Calculations on rhombohedral WSTe [R3m] (biaxial ε∥ = +1%, (0001) plane) with rVV10 yield an energy relative to the unstrained cell of 2.626 meV/atom and a mean in-plane stress, positive in tension of 1.848 GPa.

Calculations on tetragonal Sc2NbZn [P4/mmm] (biaxial ε∥ = -3.6%, (100) plane) with r2SCAN (remark: without LO-TO splitting) yield a highest zone-center phonon frequency of 247 cm⁻¹.

With HISS, we obtain for cubic HgNi [Pm-3m] (biaxial ε∥ = -1.5%, (001) plane) (remark: without LO-TO splitting) a highest zone-center phonon frequency of 190 cm⁻¹.

Calculations on trigonal SnSi3 [P3m1] (uniaxially strained by -3% along [0001]) with HSE06 yield a theoretical smallest direct gap of 0.481 eV.

Calculations on orthorhombic LiGaSeS [I212121] (biaxial ε∥ = -0.75%, (001) plane) with HSEsol (remark: without LO-TO splitting) yield a highest zone-center phonon frequency of 383 cm⁻¹.

With PBEsol, we obtain for monoclinic In2Al2N3P [Cm] (uniaxially strained by +1% along [001]) a lowest optical phonon at the zone centre (negative if imaginary) of 85.08 cm⁻¹.

With r2SCAN, we obtain for tetragonal CsNaCdSnS4 [I-4] a volume of 29.0 Å³ per atom.

With r2SCAN, we obtain for tetragonal Cs2ThBr5I [I4mm] a mean electronic relative permittivity of 3.019, a long-wavelength refractive index (mean over directions) of 1.737 and a birefringence (extraordinary less ordinary index) of 0.022.

With r2SCAN, we obtain for MgY3O [Pm-3m] a volume of 22.6 Å³ per atom.

With MACE-MPA-0+D3(BJ) (machine-learned potential), we obtain for 2H-tungsten disulphide a volume of 17.9 Å³ per atom. Measurements on WS2 (P63/mmc) find a volume of 17.68 Å³/atom (diffraction).

With QSGW, we obtain for rhombohedral MgZrN2 [R-3m] (biaxial ε∥ = +2%, (0001) plane) (remark: doubtful: the step to a band edge, which was taken from another method's bands, may not hold here) a theoretical band gap of 2.40 eV.

Calculations on orthorhombic Y3NbN4 [Cmmm] with HSE06 yield a theoretical band gap of 0.00 eV.